Computed values

| Formula | Space group | Case | Theory | Calculated energy gap [eV] | experiment |
|---|---|---|---|---|---|
| ordered GeS₀.₂Te₀.₈(010) | Cm | 8.1 Å thick film | HSE | 0.99 | - |
| tin ditelluride(001) | Pa3̄ | 14.9 Å thick film | GGA-PBEsol | 0.20 | - |
| 3C-germanium carbide | - | - | GW (G0W0@PBE) | 2.23 | - |
| BiSb₃Se₃Te₃ | Pm | two-dimensional (2D) nanosheet, thickness 1 layer | HSE06@PBE | 1.03 | - |
| rhombohedral bismuth(III) iodide | - | two-dimensional (2D) nanosheet, 2-layer | PBEsol+D3(BJ) | 2.37 | BiI3 (6-layer polytype, R-3): band gap = 2.8 eV (film, 1 layer, scanning tunnelling spectroscopy) |
| NaMnF₄(001) | P2₁/c | 8.4 Å thick film | GGA-PBE | 1.62 | - |
| CdTl₄As₄Se | R3m | - | B3LYP+D3(BJ) | 0.00 | - |
| zinc tungsten oxide | C2/c | - | HSE06@PBE | 5.14 | - |
| HgSnCO(112̄0) | R3m | 3.6 Å thick film | r2SCANh | 1.54 | - |
| ordered Ga₀.₂Al₀.₈P | Imm2 | - | HSE06@PBE | 2.29 | - |
| alpha-zirconium monosilicide(100) | Pnma | 10.4 Å thick film | r²SCAN | 0.00 | bulk ZrSi (B27, Pnma): band gap = 0 eV (metallic, no gap) |
| 3C-carborundum(110) | - | H-terminated 9.2 Å slab | r²SCAN | 2.40 | bulk SiC (3C, F-43m): band gap = 2.2 eV (bulk) |